First-principles data

## Ir3Pa (Pm-3m), (001) plane strained biaxially by -1.2%
r2SCAN results
remark: without LO-TO splitting
highest phonon wavenumber at q = 0 (without LO–TO splitting): 175 cm⁻¹

## VSe2 (P-3m1)
PBE+D3(BJ) results
cell volume per atom: 18.8 A^3/atom

## Cu (copper)
PBE results
crystallographic density D_x: 8.784 g/cc
mean NN distance: 2.571 Å
lattice parameter a: 3.636 Å
mean Cu-site bond distance (CN = 12): 2.571 Å
measured: density = 8.96 g/cm³ (cubic, 298 K), a = 3.608 Å (fcc, polycrystal, electrodeposited, 99.8% pure)

## Sn3Ge (P-4m2)
r2SCAN results
theoretical bandgap energy: 0.00 eV

## Al8Au4Y (I4/mmm)
PET-OMat-S (machine-learned potential) results
K_0: 97 GPa

## inverse perovskite Ba3PbO (Pm-3m)
vdW-DF-cx results
formation energy: -1.63 eV per atom

## MgLaHg2 (Fm-3m), +1% uniaxial strain along [110]
PBE results
crystallographic density D_x: 9.054 g/cc
mean NN distance: 3.210 Å
minimum first-shell coordination distance d_min of La: 3.223 Å
longest La bond length in the first coordination shell: 3.232 Å
mean lateral strain ε_lat: -0.331 %

## ZnMgO2 (R3m), (0001) plane strained biaxially by +0.8%
PET-MAD-S 1.6 (machine-learned potential) results
cell volume per atom: 11.9 A^3/atom

## Ge4SSeTe2 (Pm)
HSE06@PBE results
theoretical bandgap energy: 0.93 eV

## Ca3SiO (Imma), (001) plane strained biaxially by +2%
HSE06@PBE results
theoretical smallest valence-to-conduction band gap at the same k-point: 0.805 eV
measured: unstrained Ca3SiO (Imma): band gap = 0.87 eV (powder, diffuse reflectance)

## CaSe2 (I4/mmm), uniaxially strained by +2% along [001]
HSE06@PBE results
theoretical bandgap energy: 0.87 eV

## rutile stannic oxide (P42/mnm), under 6 GPa pressure
PBEsol results
cell volume per atom: 12.2 A^3/atom
measured: SnO2 (P42/mnm) at ambient pressure: volume = 11.92 Å³/atom (diffraction)